Simulation summary

[DFT (r2SCAN)] Cu3SbSe4 (No. 121) (remark: without LO-TO splitting): highest zone-center phonon = 206 cm⁻¹
[PET-OMAD-S (machine-learned potential)] α-B, -0.75% strain applied along the [11-20] axis: volume = 7 Å³ per atom; vs experiment: unstrained B (R-3m): volume 7.32 Å³/atom (diffraction)
[hybrid DFT (HSE06)] CsKBiF6 (No. 156): highest zone-centre vibration of the computed cell = 478.9 cm⁻¹
[DFT (r2SCAN)] La3CaMg2 (No. 123) (remark: doubtful): resistivity from phonons at 300 K (in the basal plane) = 54.32 μΩ cm, resistivity from phonons at 300 K (along c) = 462.0 μΩ cm, electron-phonon coupling constant λ = 0.307, electrons' mean free path at 300 K = 4.833 nm
[DFT-PBEsol] Ba2Ge (No. 225): shear modulus (Hill average) = 10.27 GPa, Young's modulus (Hill average) = 26.80 GPa, elastic constant C11 = 46.87 GPa, elastic constant C12 = 10.94 GPa, elastic constant C44 = 6.93 GPa, highest zone-centre vibration of the computed cell = 126.5 cm⁻¹
[r2SCAN+SOC] Sc2RuIn (No. 123): density of states within about 0.2 eV of the Fermi level = 0.318 states/eV per atom, mean Fermi velocity = 6.213 10⁵ m/s
[DSH] LiHF (No. 12): calculated smallest direct gap = 13.77 eV
[DFT-PBEsol] LiNbS3 (No. 161): volume = 19 Å³ per atom
[DFT-PBEsol] AgCu2PS4 (No. 31), +0.8% strain applied along the [010] axis: lowest optical phonon at the zone centre (negative if imaginary) = 41.93 cm⁻¹
[rVV10] CaPdZnGe (R3m): formation energy = -0.5 eV per atom
[DFT (r2SCAN)] B6P2AsSb3 (No. 156): density = 5.162 g/cm³, mean distance to the nearest neighbour = 2.081 Å, lattice constant a = 3.504 Å, lattice constant c = 17.15 Å, mean distance from the B site to its 4 nearest neighbours = 2.147 Å
[hybrid DFT (HSE06)] K3TlIn2I6 (No. 8): calculated band gap = 3.1 eV
[DFT (r2SCAN)] TaPd6Sn (No. 123): lowest optical phonon at the zone centre (negative if imaginary) = 87.03 cm⁻¹
[MACE-MPA-0 (machine-learned potential)] TaNi2Cu (No. 123): lowest optical phonon at the zone centre (negative if imaginary) = 112.1 cm⁻¹
[DFT-PBEsol] ordered AlP0.5Sb0.5 (No. 156), (0001) biaxial strain, ε = +1%: calculated band gap = 0.2 eV
[DFT (LDA)] Ta3Pd (No. 223): density of states within about 0.2 eV of the Fermi level = 1.061 states/eV per atom, shear modulus (Hill average) = 97.55 GPa, Young's modulus (Hill average) = 257.1 GPa, elastic constant C11 = 450.2 GPa, elastic constant C12 = 127.8 GPa, elastic constant C44 = 68.84 GPa
[DFT (LDA)] Al4PAs3 (Pmm2), -3% uniaxial strain along [001]: calculated band gap = 1.0 eV
[DFT (r2SCAN)] Nb3MoRu2 (No. 65): density of states within about 0.2 eV of the Fermi level = 0.679 states/eV per atom, Drude plasma energy (mean over directions) = 4.482 eV, resistivity times mean free path, ρλ (mean over directions) = 12.14 10⁻¹⁶ Ω m²
[rVV10] VHfS4 (P-6m2), on the lattice of WHfS4 (remark: without LO-TO splitting): highest zone-center phonon = 373 cm⁻¹
[DFT-PBEsol] NaO (P-6m2): lowest optical phonon at the zone centre (negative if imaginary) = 155.8 cm⁻¹
[DFT-PBEsol] RbYLuF7 (Amm2) (remark: doubtful): hole mass (harmonic mean over directions) = 5.779 m_e
[DFT (r2SCAN)] Mg2PbHg3Se3Te3 (No. 8): electron effective mass = 0.09 electron masses
[DFT (r2SCAN)] SrCdCu2As2 (No. 164): calculated band gap = 0.0 eV
[HSE12s] Pt7Sn (No. 225): bulk modulus = 249 GPa
[hybrid DFT (HSE06)] BaSr3Ni4Si4 (I4mm): density of states within about 0.4 eV of the Fermi level = 0.515 states/eV per atom
[r2SCAN+SOC] TaP (No. 109), (001) biaxial strain, ε = -0.8%: volume = 16 Å³ per atom
[DFT-PBEsol] GaB2N2P (No. 119), (001) biaxial strain, ε = -1.2%: calculated smallest direct gap = 0.764 eV
[DFT (r2SCAN)] Ta3NbRh4In2 (No. 38) (remark: without LO-TO splitting): highest zone-center phonon = 243 cm⁻¹
[AM05] Ca2MgN2 (No. 12), (001) biaxial strain, ε = -0.5%: energy relative to the unstrained cell = 0.451 meV/atom, mean in-plane stress, positive in tension = -0.778 GPa
[DFT (r2SCAN)] ZnCd3STe3 (No. 160) (remark: without LO-TO splitting): highest zone-center phonon = 269 cm⁻¹
[DD-r2SCANH] Zn4TaPN6 (No. 8), keeping the Zn4AsPN6 lattice: calculated smallest direct gap = 4.412 eV
[hybrid DFT (HSE06)] BaLuO6I (No. 149), under biaxial strain of +3% in the (0001) plane, other dimensions fixed: mean distance to the nearest neighbour = 2.035 Å, shortest distance from O to its first shell of neighbours = 1.893 Å, longest distance from O to its first shell of neighbours = 1.893 Å